Computed values

We ran LDA on the (11-20) surface plane of Ni1 Se1 Te1 (P3m1) (5.6 Å thin film) and found that its work function is 5.0 eV.

We ran PBEsol on the (001) surface plane of Fe1 Ni1 (C2/m) (12.8 Å thin film) and found that its work function is 4.2 eV.

When the (10-10) surface plane of CdI2-type NiTe$_2$ (10.0 Å thin film) is calculated with r²SCAN+rVV10, the work function is 4.9 eV. Experimentally, NiTe2 (P-3m1) has a work function of 4.5 eV (single crystal, (0001) face, 300 K, low-energy cutoff in two-photon photoemission).

When the (110) surface plane of L21 CrFe$_2$Al (5.9 Å thin film) is calculated with PBE (remark: doubtful), the work function is 4.6 eV.